DFT results

Compound; Symmetry; System; Method; Remark; Result; measured
orthorhombic BaAg2GeS4; I222, orthorhombic; (100) surface, film thickness 10.0 Å; HISS; doubtful: a label or description may not fit the structure that was computed; electron affinity 3.59 eV; -
IrSnSe; P21/c; (100) surface, 11.8 Å film; r2SCAN; -; electron affinity 4.04 eV; -
hexagonal SrHOBr; P6_3mc, hexagonal; -; WC; -; "hole mass (harmonic mean over directions) 1.281 m_e; shear modulus (Hill average) 13.67 GPa; Young's modulus (Hill average) 36.55 GPa; elastic constant C11 65.73 GPa; elastic constant C12 30.94 GPa"; -
monoclinic Ga3B3NAs5; P2, monoclinic; neutral boron vacancy (V(B)) (next to 4 As), supercell of 24 atoms; HSE06; -; theoretical gap between filled and empty levels 0.000 eV; -
trigonal Mg2SeTe; P3m1, trigonal; (11-20) surface, film thickness 8.8 Å; HISS; -; theoretical smallest direct gap 3.773 eV; -
monoclinic TaV2N; C2/m, monoclinic; (001) surface, film thickness 5.6 Å; AM05; -; magnetic moment 0.35 μB per atom; -
monoclinic dibarium titanate; P2_1/c, monoclinic; rhodium-on-titanium substitution (Rh(Ti)), substitution level 1/4; SCAN0; doubtful; theoretical widest gap near the Fermi level 3.158 eV; -
orthorhombic CdZnS2; Pmc2_1, orthorhombic; (010) surface, film thickness 6.9 Å; HISS; -; theoretical band gap 3.49 eV; -
tetragonal Ru2Al3; I4/mmm, tetragonal; niobium-on-ruthenium substitution (Nb(Ru)), substitution level 1/10; rev-vdW-DF2; doubtful: it includes the strain energy of another functional's geometry; substitution energy 1.59 eV; -
orthorhombic Ti3Rh2NiGaAl2; Amm2, orthorhombic; neutral interstitial nitrogen atom (N(i)), 27-atom supercell, referenced to the pure elements; PET-OMat-S (machine-learned potential); -; formation energy -0.40 eV; -
orthorhombic Au2GeSb; Pmmn, orthorhombic; (001) surface, film thickness 14.8 Å; HSE06; doubtful: it includes the strain energy of another functional's geometry; surface energy 0.30 J/m²; -
cubic ScIrCoSn; F-43m, cubic; (110) surface, film thickness 4.4 Å; r2SCAN; -; surface energy 1.51 J/m²; -
skippenite (Bi2Se2Te); -; scandium-on-bismuth substitution (Sc(Bi)), substitution level 1/14; rVV10; -; "theoretical widest gap near the Fermi level 0.733 eV; theoretical gap between filled and empty levels 0.733 eV"; undoped Bi2Se2Te (alloy, R-3m): band gap = 0.25 eV (ARPES at 10-80 K)
MnCu2Al Heusler alloy; -; (110) surface, film thickness 6.2 Å; PBEsol; -; "density of states within about 0.2 eV of the Fermi level 0.536 states/eV per atom; largest spin moment on one atom 3.680 μB"; -
rhombohedral BaIrRh2In4; R-3m, rhombohedral; (10-10) surface, film thickness 3.9 Å; LDA; doubtful; density of states within about 0.2 eV of the Fermi level 0.615 states/eV per atom; -
orthorhombic LiSc2NbN4; Fmm2, orthorhombic; bismuth-on-scandium substitution (Bi(Sc)), substitution level 1/8; r2SCAN; -; "theoretical widest gap near the Fermi level 1.266 eV; theoretical gap between filled and empty levels 1.266 eV"; -
monoclinic Hf3TiRh4Si4; Pm, monoclinic; -; PBEsol; -; formation energy -1.09 eV per atom; -
rhombohedral Mo3Se3I; R-3, rhombohedral; neutral iodine on the molybdenum site (I(Mo)), 28-atom supercell, referenced to the pure elements; r2SCAN; -; formation energy 4.63 eV; -
orthorhombic Nb2TiVO8; Imm2, orthorhombic; (010) surface, film thickness 10.0 Å; r2SCAN; doubtful: a label or description may not fit the structure that was computed; magnetic moment 0.19 μB per atom; -
monoclinic Sc6PAs5; C2/m, monoclinic; -; PET-OMat-S (machine-learned potential); -; bulk modulus 84 GPa; -
rhombohedral InGa6P3As4; R3m, rhombohedral; germanium-on-gallium substitution (Ge(Ga)) (site 1 of 6), substitution level 1/18; r2SCAN; -; "lattice constant a 4.002 Å; lattice constant c 68.28 Å; mean distance from the doped site to its 4 nearest neighbours 2.450 Å; change in volume per atom 0.543 %"; -
tetragonal MgCdPbHgSe4; I-4, tetragonal; -; GW (G₀W₀@PBE); -; theoretical band gap 1.78 eV; -
monoclinic In5Ga3P4As4; Cm, monoclinic; -; PBEsol; -; volume 24.6 Å³ per atom; -
BaCu2O2; I41/amd; Zn substituting for Cu, 1 in 12; r2SCAN; doubtful: the moment doesn't fit the electron count, so bands are partly filled on this k-mesh; "net spin moment of the cell 0.779 μB; largest spin moment on one atom 0.087 μB"; -
Ta2Ni2GeSi; Pmc21; -; optPBE-vdW; -; density of states within about 0.4 eV of the Fermi level 0.561 states/eV per atom; -
tetragonal SrMg2AuGa; I4mm, tetragonal; neutral gold on the gallium site (Au(Ga)), 25-atom supercell, referenced to the pure elements; OFR2; doubtful: it includes the strain energy of another functional's geometry; formation energy -0.70 eV; -
tetragonal CsCuC2; P4_2/mmc, tetragonal; -; HSE06; -; "theoretical widest gap near the Fermi level 2.962 eV; theoretical gap between filled and empty levels 2.962 eV"; -
TiTa2Nb5C4; P3m1; W substituting for Ti, 1 in 4; r2SCAN; -; "lattice constant a 3.114 Å; lattice constant c 19.82 Å; mean distance from the doped site to its 3 nearest neighbours 2.121 Å; change in volume per atom -0.222 %"; -
α-zirconium(II) iodide; -; ultrathin sheet, 2 monolayers; HSE12; -; ionization energy 4.50 eV; -
hexagonal Cd3SSe2; P6_3mc, hexagonal; -; LDA; doubtful: it includes the strain energy of another functional's geometry; formation energy -0.56 eV per atom; -
triclinic GaAl4BP6; P1, triclinic; lead-on-aluminum substitution (Pb(Al)) (site 2 of 4), substitution level 1/8; r2SCAN; -; "lattice constant a 3.767 Å; lattice constant b 6.201 Å; lattice constant c 10.20 Å; mean distance from the doped site to its 4 nearest neighbours 2.650 Å; change in volume per atom 3.105 %"; -
trigonal Fe2Co3Ge; P-3m1, trigonal; (10-10) surface, film thickness 13.8 Å; LDA; doubtful: it includes the strain energy of another functional's geometry; surface energy 2.69 J/m²; -